DFT results

WC run on B2 MnPd (Pm-3m) (remark: not the ground state) finished: average volume per atom = 14.6 Å3/atom; vs measured: volume = 15.63 Å³/atom (diffraction)